## GaZnHf4 (I422, No. 97)
DFT-r2SCAN results
bulk resistivity at room temperature: 62.7 micro-ohm cm

## PtCs2F4Cl2 (I4/mmm, No. 139), uniaxially strained by +1% along [001]
DFT-PBEsol results
atomic volume: 23.0 Å^3/atom

## TaPt8 (I4/mmm), +1.6% uniaxial strain along [100], other dimensions held
DFT-r2SCAN results
calculated energy gap: 0.00 eV

## ordered In0.5Ga0.5Te (P3m1, No. 156)
rVV10 results
frequency of the lowest Γ-point optical mode (negative values denote imaginary frequencies): 18.03 cm-1

## ZnHgMg4Te6 (P3m1, No. 156)
DFT-HSE06 results
density ρ: 4.697 g/cm^3
average nearest-neighbor distance: 2.769 Å
lattice parameter along the a axis: 4.544 Å
Mg-site bond length averaged over the 4 nearest neighbours: 2.791 Å

## HgSnS2 (P-3m1, No. 164)
DFT (LDA) results
atomic volume: 23.6 Å^3/atom

## ZnCoRuTa (F-43m, No. 216)
RPA@r2SCAN results
formation energy from the elements: -0.29 eV atom⁻¹

## ordered BeHg0.5Zn0.5Se2 (P3m1, No. 156)
B3PW91 results
calculated energy gap: 1.79 eV

## ordered TiGe0.5Si1.5 (C2, No. 5)
DFT-r2SCAN results
bulk resistivity at room temperature: 12.4 micro-ohm cm

## ThCdF6 (Fm-3m, No. 225)
HISS results
calculated energy gap: 8.42 eV

## Ta2Ca2O7 (Fd-3m, No. 227), uniaxially strained by -3% along [111]
DFT-PBEsol results
total (electronic + ionic) dielectric constant: 79.1
measured: unstrained Ta2Ca2O7 (monoclinic weberite polytype): static permittivity 22.6 (ceramic, microwave frequency, corrected for porosity)

## PbFe2Ca3O9 (P-3m1, No. 164), constrained to the Ba3Fe2PbO9 lattice
DFT-r2SCAN results
frequency of the lowest Γ-point optical mode (negative values denote imaginary frequencies): -168.8 cm-1

## Nb2MoRu (Fm-3m)
PBEsol+DMFT results
max. long-lived d moment (PM state): 0.082 Bohr magnetons
largest instantaneous d-electron local moment: 1.715 Bohr magnetons
quasiparticle mass enhancement: 1.100

## ordered Sn0.2Si0.4Ge0.4 (Cm, No. 8)
rev-vdW-DF2 results
atomic volume: 24.7 Å^3/atom

## Zn3PtBa (I4mm, No. 107)
r2SCAN-L results
atomic volume: 21.7 Å^3/atom

## Ga2Ni2LaMg (C2/m, No. 12)
DFT-PBEsol results
atomic volume: 17.6 Å^3/atom

## Mg4ZnCd3Ga4 (P-43m)
DFT-HSE06 results
atomic volume: 21.9 Å^3/atom

## GaAgMn (P63/mmc, No. 194), constrained to the MnCuGa lattice
PET-OMat-S (machine-learned potential) results
remark: without LO-TO splitting
highest optical phonon frequency at Γ: 294 cm-1

## K2Na2OSe (P4mm), +1.6% biaxial strain in the (100) plane, other dimensions held
DFT (LDA) results
E(ε) − E(0): 2.528 meV atom⁻¹
mean in-plane stress σ∥ (positive = tensile): 1.231 GPa

## Sn3AuN (Pm-3m)
DFT-PBEsol results
atomic volume: 20.2 Å^3/atom

## cubic perovskite CsCaBr3 (Pm-3m), +1% uniaxial strain along [001], other dimensions held
r2SCAN+D3(BJ) results
E(ε) − E(0): 0.502 meV atom⁻¹
uniaxial stress (tension positive): 0.507 GPa

## MgSb2O6 (P-31m, No. 162)
DFT-HSE06 results
calculated energy gap: 4.36 eV
measured: MgSb2O6 (P42/mnm): optical gap 4.3 eV (powder, optical)

## InAu5 (C2/m, No. 12)
DFT-PBEsol results
formation energy from the elements: -0.09 eV atom⁻¹

## AuVTi2 (P4/mmm, No. 123)
WC results
atomic volume: 15.6 Å^3/atom

## SrCa2Mg6Sb6 (P-31m)
PET-OMat-S (machine-learned potential) results
isotropic aggregate VS: 2.510 km/s
Debye temperature (elastic): 268.1 K

## ordered GeS0.5Se0.25Te0.25 (Cm, No. 8), external pressure of 1 GPa
DFT-r2SCAN results
frequency of the lowest Γ-point optical mode (negative values denote imaginary frequencies): 57.61 cm-1

## ordered Ga0.25Al0.75Sb (Amm2, No. 38)
PET-MAD-S 1.6 (machine-learned potential) results
atomic volume: 29.4 Å^3/atom

## BeSe (P42/mnm, No. 136), uniaxially strained by +2% along [001]
DFT-r2SCAN results
frequency of the lowest Γ-point optical mode (negative values denote imaginary frequencies): 41.09 cm-1
lattice thermal conductivity at 300 K, averaged over x, y and z: 37.73 W m-1 K-1
κ_lat ⊥ c at 300 K: 30.75 W m-1 K-1
c-axis lattice thermal conductivity at 300 K: 51.68 W m-1 K-1
lattice thermal conductivity (κxx + κyy + κzz)/3 at 300 K with one isotope per element: 48.69 W m-1 K-1

## Ru2CaGe2 (I4/mmm, No. 139)
DFT (LDA) results
electronic density of states near the Fermi level (within about 0.2 eV): 0.478 states/eV per atom

## PdTaS2 (R-3m, No. 166)
AM05 results
formation energy from the elements: -0.69 eV atom⁻¹

## Y3AsTe2 (P-3m1), -0.75% biaxial strain in the (0001) plane
PET-OMat-S (machine-learned potential) results
frequency of the lowest Γ-point optical mode (negative values denote imaginary frequencies): 77.53 cm-1

## bcc Na
DFT-PBEsol results
bulk resistivity at room temperature: 3.7 micro-ohm cm
measured: resistivity 4.29 μΩ cm